DFT results

- hexagonal CrNiAs [P-62m]: AM05 max. atomic spin moment ms 2.863 μB [measured: ordered moment = 1.25 μB (powder, for Cr, neutron diffraction)]